[DFT-r2SCAN] NbTi₅ (#38): longest distance from Nb to its first shell of neighbours = 3.659 Å
[mBEEF] barium iron tantalate (Ba₂FeTaO₆) (#225), P4/mmm order with 100% unlike pairs (remark: not the ground state; doubtful: it includes the strain energy of another functional's geometry): energy relative to the P4/mmm order with 33% unlike pairs = -31.41 meV/atom
[SevenNet-l3i5 (machine-learned potential)] Ni₃Cu₂Co₂ (#8): bulk modulus = 224 GPa
[DFT-PBEsol] NaLiRaSnSe4 (I-4): volume = 28.5 Å³/atom
[PBEsol+U] ErB₂C (#51): density of states within about 0.2 eV of the Fermi level = 0.263 states/eV per atom, spin polarisation near the Fermi level = -7.07 %, largest spin moment on one atom = 2.946 μB
[DFT-r2SCAN] Y₅SiSe₄ (#87): energy of formation = -1.90 eV/atom
[rev-vdW-DF2] ordered W₀.₂₅Mo₀.₇₅Se₀.₇₅Te₁.₂₅ (#156), +1.5% biaxial strain in the (0001) plane (remark: doubtful: the gap is so narrow that the bands may be crossed or inverted): theoretical smallest direct gap = 0.734 eV
[DFT-PBEsol] CdAg₂SiS₄ (#121): lowest optical phonon at the zone centre (negative if imaginary) = 36.51 cm⁻¹
[RPA@r2SCAN] ZrGe2 (I4/mmm): energy relative to the P6222 structure = 199.6 meV/atom
[DFT (LDA)] TaMg₂O₃ (#164) (remark: doubtful: it includes the strain energy of another functional's geometry): energy of formation = -2.62 eV/atom
[DFT-r2SCAN] NbAg₃O₄ (#121): mean electron mass = 0.57 m_e
[DFT-r2SCAN] Nb5Pb (Cmmm): volume = 18.9 Å³/atom
[PET-OMat-S+D3(BJ) (machine-learned potential)] Ba2MgUO6 (Fm-3m), +1% biaxial strain in the (111) plane: volume = 15.1 Å³/atom
[DFT-HSE06] AuCu3-type Al₃Pu (remark: not the ground state): volume = 19.2 Å³/atom
[DFT-PBEsol] beta-tungsten trioxide (#60), -2% biaxial strain in the (001) plane: volume = 13.5 Å³/atom; vs experimental value: unstrained WO3 (P21/c): volume 13.24 Å³/atom (diffraction)
[rVV10] MnMgSi (#129): net moment = 0.56 μB/atom
[DFT-PBEsol] Fe₂YSrO₅ (#123): elastic constant C13 = 61.86 GPa, elastic constant C33 = 173.9 GPa, elastic constant C44 = 61.06 GPa, largest spin moment on one atom = 2.735 μB, Poisson's ratio (Hill average) = 0.259, longitudinal speed of sound in a polycrystal = 6.293 km/s
[vdW-DF-C09] CuNi₂Ru₃ (#99) (remark: doubtful: it includes the strain energy of another functional's geometry): energy of formation = 0.19 eV/atom
[EAM (force field)] AuTa₄ (#87) (remark: doubtful: it relaxed to a cell whose proportions differ from the given one's by over 8%): shear modulus (Hill average) = 56.50 GPa, Young's modulus (Hill average) = 152.2 GPa, elastic constant C11 = 241.9 GPa, elastic constant C12 = 120.4 GPa, elastic constant C13 = 138.9 GPa, elastic constant C33 = 212.2 GPa
[GW (G0W0 from PBEsol)] B2PAs (R3m), -1.2% biaxial strain in the (10-10) plane: theoretical smallest direct gap = 3.584 eV
[GW (G0W0 from HSE06)] ZrAs₂O₆F₂ (#164), +1.2% uniaxial strain along [0001]: theoretical band gap = 7.45 eV
[PET-OMat-S (machine-learned potential)] Pd₂ScSb (#194): volume = 19.0 Å³/atom
[GW (G0W0 from r2SCAN)] ZnAl2O4 spinel (Fd-3m), +2.4% biaxial strain in the (111) plane: theoretical smallest direct gap = 6.304 eV
[DFT-HSE06] ordered Cu₂HgSi₀.₅Ge₀.₅S₂Se₂ (#1): theoretical band gap = 1.09 eV